First-principles data

GGA-PBEsol run on BiTaO4 (space group I41/a) (remark: without LO-TO splitting) finished: top zone-centre optical mode = 789 1/cm
GFN1-xTB (tight binding) run on rock-salt VC (space group Fm-3m), +2.25% shear strain between [110] and [001] (remark: without LO-TO splitting) finished: top zone-centre optical mode = 432 1/cm
GGA-PBEsol run on tetragonal AuCu3Hg4 (space group P4/mmm, no. 123), constrained to the AuCu3Zn4 lattice (remark: without LO-TO splitting) finished: top zone-centre optical mode = 277 1/cm
Stillinger-Weber (force field) run on rhombohedral ordered Cd0.2Zn0.8S0.8Te0.2 (space group R3m, no. 160) (remark: without LO-TO splitting) finished: top zone-centre optical mode = 447 1/cm
r2SCAN meta-GGA run on orthorhombic Cs2GeP2 (space group Ibam, no. 72), (100)-plane biaxial strain: -2.4% (remark: without LO-TO splitting) finished: top zone-centre optical mode = 369 1/cm
r2SCAN meta-GGA run on SiGe2 (space group Pnnm) (remark: without LO-TO splitting) finished: top zone-centre optical mode = 327 1/cm
r2SCAN meta-GGA run on monoclinic ordered AlP0.625Sb0.375 (space group Pm, no. 6), (010)-plane biaxial strain: +2.25% (remark: without LO-TO splitting) finished: top zone-centre optical mode = 431 1/cm
r2SCAN meta-GGA run on CsB2NbO6 (space group R-3m) (remark: without LO-TO splitting) finished: top zone-centre optical mode = 1215 1/cm
r2SCAN meta-GGA run on monoclinic V2Al3 (space group C2/m, no. 12) (remark: without LO-TO splitting) finished: top zone-centre optical mode = 378 1/cm
MACE-MPA-0 (machine-learned potential) run on beta-CoGa (remark: without LO-TO splitting) finished: top zone-centre optical mode = 208 1/cm
GGA-PBEsol run on Au2CaSiS4 (space group Pmn21) (remark: without LO-TO splitting) finished: top zone-centre optical mode = 521 1/cm
r2SCAN meta-GGA run on rock-salt BaTe (space group Fm-3m), +1.5% biaxial strain in the (001) plane (remark: without LO-TO splitting) finished: top zone-centre optical mode = 98 1/cm
GGA-PBEsol run on tetragonal Au2HgSiS4 (space group I-42m, no. 121) (remark: without LO-TO splitting) finished: top zone-centre optical mode = 466 1/cm
GGA-PBEsol run on tetragonal NiPdAu2Sn8 (space group I4/mmm, no. 139) (remark: without LO-TO splitting) finished: top zone-centre optical mode = 159 1/cm
r2SCAN meta-GGA run on trigonal RbCsPtF6 (space group P312, no. 149) (remark: without LO-TO splitting) finished: top zone-centre optical mode = 576 1/cm
r2SCAN meta-GGA run on orthorhombic Ca2RhNiZn (space group Imm2, no. 44) (remark: without LO-TO splitting) finished: top zone-centre optical mode = 213 1/cm
PET-OMAD-S (machine-learned potential) run on InAlPSb (space group Pmm2), on the lattice of InGaPSb (remark: without LO-TO splitting) finished: top zone-centre optical mode = 386 1/cm
PBE0-1/3 run on orthorhombic ZrGe2C3 (space group Imm2, no. 44) (remark: without LO-TO splitting) finished: top zone-centre optical mode = 749 1/cm
SevenNet-0 (machine-learned potential) run on ZnHfN2 (space group P3m1) (remark: without LO-TO splitting) finished: top zone-centre optical mode = 627 1/cm
SevenNet-0 (machine-learned potential) run on rhombohedral Co5Al2 (space group R-3m, no. 166) (remark: without LO-TO splitting) finished: top zone-centre optical mode = 405 1/cm
SevenNet-l3i5+D3(BJ) (machine-learned potential) run on BiInSb2S6 (space group R3m) (remark: without LO-TO splitting) finished: top zone-centre optical mode = 286 1/cm
r2SCAN meta-GGA run on Sc2Ag3 (space group I4/mmm), at 2.5 GPa (remark: without LO-TO splitting) finished: top zone-centre optical mode = 235 1/cm
MACE-MPA-0 (machine-learned potential) run on orthorhombic MgSiO3 perovskite (remark: without LO-TO splitting) finished: top zone-centre optical mode = 825 1/cm [experiment: MgSiO3 (R-3): highest zone-centre phonon 802 cm⁻¹ (powder, 293 K, Raman spectroscopy)]
GGA-PBEsol run on wolframite-type GaTaO4, (001)-plane biaxial strain: -1.2% (remark: without LO-TO splitting) finished: top zone-centre optical mode = 837 1/cm
r2SCAN meta-GGA run on tetragonal Pd3In2 (space group I4/mmm, no. 139) (remark: without LO-TO splitting) finished: top zone-centre optical mode = 167 1/cm
r2SCAN meta-GGA run on monoclinic In4PN3 (space group Cm, no. 8) (remark: without LO-TO splitting) finished: top zone-centre optical mode = 520 1/cm
r2SCAN meta-GGA run on tetragonal Mg3GeTe4 (space group I-42m, no. 121) (remark: without LO-TO splitting) finished: top zone-centre optical mode = 256 1/cm
PET-OMat-S (machine-learned potential) run on CaSn4Se3S2 (space group Cm) (remark: without LO-TO splitting) finished: top zone-centre optical mode = 195 1/cm
AM05 run on cubic NiCo (space group Pm-3m, no. 221) (remark: without LO-TO splitting) finished: top zone-centre optical mode = 251 1/cm
PET-MAD-S 1.6 (machine-learned potential) run on trigonal Hf2TiGeC4 (space group P3m1, no. 156) (remark: without LO-TO splitting) finished: top zone-centre optical mode = 743 1/cm
GGA-PBEsol run on tetragonal BaPt2Cu4 (space group I4/mmm, no. 139) (remark: without LO-TO splitting) finished: top zone-centre optical mode = 231 1/cm
EAM (force field) run on orthorhombic Ti2AgAl3 (space group Cmmm, no. 65), (010)-plane biaxial strain: +1.5% (remark: doubtful: it relaxed to a cell whose proportions differ from the given one's by over 8%; without LO-TO splitting) finished: top zone-centre optical mode = 269 1/cm